Simulation summary

We ran r2SCAN+rVV10 on 2H-aluminium phosphide (on the lattice of GaP) and found that its calculated electronic band gap is 2.25 eV. In the lab, unstrained AlP (F-43m) shows a band gap of 2.45 eV (300 K, indirect absorption edge).
When AuBr [P42/ncm] (+0.8% biaxial strain in the (001) plane) is calculated with SevenNet-0+D3(BJ) (machine-learned potential), the volume per atom is 27.4 Å³/atom. Measurements on unstrained AuBr (P42/ncm) find a volume of 28.02 Å³/atom (diffraction).
When tetragonal germania (+0.5% biaxial strain in the (001) plane) is calculated with PBEsol, the a is 4.449 Å, the lattice constant c is 2.878 Å, the volumetric mass density is 6.100 g cm⁻³, the mean nearest-neighbour distance is 1.884 Å, the shortest O–neighbor distance in the first coordination shell is 1.884 Å and the maximum distance from O to its first-shell neighbors is 1.929 Å. In the lab, unstrained GeO2 (P42/mnm) shows a = 4.396 Å (298 K, X-ray powder diffraction). In the lab, unstrained GeO2 (tetragonal, P42/mnm) shows a density of 6.239 g/cm³ (298 K).
When tetragonal potassium hexachlorostannate(IV) (+3% uniaxial strain along [001], other dimensions held) is calculated with PBE, the electron effective mass m* is 0.77 m_e.
When Cs$_{2}$PbSnCl$_{6}$ [P4/mmm, #123] (+1.5% shear strain between [110] and [001]) is calculated with PBE (remark: doubtful: the result may have an error that comes from the set-up or the analysis), the electron effective mass m* is 0.26 m_e.
We ran PBE on GeFe2O4 [Fd-3m] (at 12 GPa) and found that its a is 8.285 Å, its volumetric mass density is 5.800 g cm⁻³, its mean nearest-neighbour distance is 1.863 Å, its shortest O–neighbor distance in the first coordination shell is 1.775 Å, its maximum distance from O to its first-shell neighbors is 1.775 Å and its ΔV/V is -5.854 %. Experiment gives GeFe2O4 (spinel, Fd-3m) at ambient pressure a = 8.411 Å and a density of 5.51 g/cm³ (X-ray density, natural brunogeierite).
We ran PBE on FeNi$_{2}$Hg$_{3}$ [Fd-3m, #227] and found that its volume per atom is 16.5 Å³/atom.
We ran PBE on B2 TiCo [Pm-3m, #221] and found that its volume per atom is 13.2 Å³/atom.
We ran HSE06 on Cs$_{3}$BrI$_{2}$ [P4/mmm, #123] and found that its calculated electronic band gap is 4.99 eV.
When aragonite (calcium carbonate) is calculated with GLLB-SC (remark: doubtful), the direction-averaged hole mass m$_{h}$ (harmonic mean) is 1.731 m_e.
When B$_{2}$NP [R3m, #160] (+1% biaxial strain in the (0001) plane) is calculated with PBE, the lowest q = 0 optical phonon frequency ν$_{opt}$ (minus sign if imaginary) is 300.6 1/cm.
We ran PBEsol on LaPdSb$_{2}$ [P4/nmm, #129] (on the lattice of LaAgSb2) and found that its DOS near E$_{F}$ (about ±0.2 eV) is 0.782 states/eV per atom, its VRH shear modulus G is 29.89 GPa, its E$_{Hill}$ is 77.74 GPa, its C$_{11}$ is 104.9 GPa, its C$_{12}$ is 50.94 GPa and its C$_{13}$ is 49.91 GPa.
We ran PBE on Lu2Mn3Co4 [R-3m] and found that its largest atomic spin magnetic moment is 1.460 μ_B.
We ran PBE on a sheet of Sn$_{2}$GeSe$_{6}$ (+6% biaxial strain in its plane) and found that its lowest q = 0 optical phonon frequency ν$_{opt}$ (minus sign if imaginary) is 58.58 1/cm.
We ran TPSS on WMo3 [C2/m] (R-3m order) (remark: doubtful: it includes the strain energy of another functional's geometry) and found that its ΔE relative to the P2/m configuration is 0.070 meV/atom.
We ran WC on Hf2SiN4 [R3m] (remark: doubtful: it includes the strain energy of another functional's geometry) and found that its formation energy is -1.41 eV/atom.
When ordered SnS$_{0.5}$Se$_{0.5}$ [R-3m, #166] is calculated with PBE, the volume per atom is 26.2 Å³/atom.
We ran TASK on ZrSnO$_{4}$ [Cmmm, #65] and found that its direction-averaged hole mass m$_{h}$ (harmonic mean) is 1.942 m_e.
When Co$_{3}$NiSi$_{8}$ [R-3m, #166] is calculated with LDA, the DOS near E$_{F}$ (about ±0.4 eV) is 0.280 states/eV per atom.
We ran r2SCAN on Ba$_{2}$ZrSnO$_{6}$ [Fm-3m, #225] and found that its volume per atom is 14.5 Å³/atom.
When W2Mo2S5Se3 [P3m1] (+3% biaxial strain in the (0001) plane) is calculated with GFN1-xTB (tight binding), the volume per atom is 18.9 Å³/atom.
When zinc-blende aluminum arsenide (-3% biaxial strain in the (001) plane, other dimensions held) is calculated with PBE+D3 (remark: without LO-TO splitting), the highest Γ-point phonon frequency is 386 1/cm. When unstrained AlAs (zinc blende, F-43m) is measured, the highest zone-centre phonon is 363 cm⁻¹ (Raman).
We ran r2SCAN on ZrNb$_{5}$ [P2/m, #10] (+1.5% uniaxial strain along [010]) and found that its DOS near E$_{F}$ (about ±0.2 eV) is 1.404 states/eV per atom.
We ran PET-OMat-S (machine-learned potential) on Pd$_{3}$Cu$_{3}$Sn$_{2}$ [R3m, #160] and found that its formation energy is -0.26 eV/atom.